diantimony triselenide (space group C2/m) by PET-OMat-S+D3(BJ) (machine-learned potential) => average volume per atom 26.5 Å^3/atom; vs measured: Sb2Se3 (Pnma): volume 26.92 Å³/atom (diffraction)
(11$\bar{2}$0) NbPtGe surface (space group P$\bar{6}$m2), 8.6 Å slab by DFT-LDA => near-Fermi-level density of states (DOS, window half-width ≈ 0.2 eV) 0.601 states/eV per atom
cubic barium zirconium oxide (space group Pm$\bar{3}$m), substitutional Ca impurity at the Ba site (CaBa), 1/7 substitution by r²SCAN => length of lattice vector a 4.197 angstrom, ΔV$_{atom}$/V$_{atom}$ -0.658 %
W$_2$Cr$_2$CN$_3$ (space group P$\bar{6}$m2) by optB88-vdW => near-Fermi-level density of states (DOS, window half-width ≈ 0.4 eV) 0.584 states/eV per atom
Ag2CuIn4 (space group C2/m) by r²SCAN => smallest interatomic separation 2.643 angstrom
SrMgAg$_5$ (space group I$\bar{4}$m2) by MACE-MPA-0 (machine-learned potential) (remark: without LO-TO splitting) => highest optical phonon frequency at Γ 231 cm⁻¹
Ga$_3$Al$_2$N$_5$ (space group Imm2), substitutional Pb impurity at the Ga site (PbGa) (site 1 of 2), 1/15 substitution by MS-B86bl => cell spin magnetic moment 0.925 μB, maximum spin magnetic moment on a single atom 0.159 μB
(100) CaRhSiN surface (space group P4/nmm), 3.9 Å slab by r²SCAN+D3(BJ) => electron affinity χ 3.40 eV
LaPt3Al2 (space group P6/mmm), neutral Al interstitial, 36-atom cell, from the pure elements by MACE-MPA-0 (machine-learned potential) => formation energy E$_f$ 1.23 eV
hafnium pentatelluride (space group Cm), ultrathin sheet, 2 layers thick by r²SCAN+rVV10 => ionisation energy 4.88 eV
Si$_2$Se, substitutional S impurity at the Se site (SSe) in a sheet, 1/16 substitution by SG4 => ΔE$_{sub}$ -0.22 eV
(10$\bar{1}$0) LaPdPb surface (space group P$\bar{6}$2m), 6.7 Å slab by r²SCAN => average nearest-neighbour interatomic distance 2.947 angstrom, slab thickness d between the centres of the outermost atoms 5.196 angstrom, smallest interatomic separation 2.851 angstrom
L12 VPd$_3$, substitutional Pb impurity at the vanadium site (Pb$_{V}$), Pb doping level: 12.5% by r²SCAN (remark: not the ground state) => near-Fermi-level density of states (DOS, window half-width ≈ 0.4 eV) 0.810 states/eV per atom, spin polarization P close to the Fermi level 49.32 %, cell spin magnetic moment 10.8 μB, maximum spin magnetic moment on a single atom 1.923 μB
monoclinic HfZrTiS₆ (space group Cm) by PET-OMat-S+D3(BJ) (machine-learned potential) (remark: without LO-TO splitting) => highest optical phonon frequency at Γ 354 cm⁻¹
Ti5Al11 (space group P4mm), neutral Al vacancy (site 5 of 7), 32-atom cell, Ti-rich by optB88-vdW (remark: doubtful: it includes the strain energy of another functional's geometry) => formation energy E$_f$ 1.59 eV
Fe$_3$Co$_2$Si$_3$ (space group Cmmm) by GGA-PBEsol => average distance from Co to its 8 nearest neighbors 2.389 angstrom